Within AM05, Ru5Rh3 (No. 229) (remark: doubtful) is found to have a V/N of 14 Å³ per atom.

cubic LaMn7O12 (at a pressure of 4 GPa) was studied in PET-OMat-S (machine-learned potential), where its V/N equals 11 Å³ per atom.

Within GAM, Mg2Ta2O7 (C2/m) is found to have a V/N of 14 Å³ per atom.

IrRu6 (No. 166) was studied in HSE06 hybrid DFT, where its V/N equals 13 Å³ per atom.

Within r2SCAN meta-GGA, Ca8Li6AlCd (No. 65) is found to have a V/N of 30 Å³ per atom.

ordered YNi4Si0.5Ge0.5 (No. 71) (+2% biaxial strain parallel to (001)) was studied in GGA-PBEsol, where its V/N equals 14 Å³ per atom.

NbRh4Al (No. 216) was studied in MS-PBEl, where its V/N equals 15 Å³ per atom.

Within GGA-PBEsol, MnO2 (No. 58) is found to have a V/N of 9 Å³ per atom. Experimentally, MnO2 (P42/mnm) has a volume of 9.21 Å³/atom (diffraction).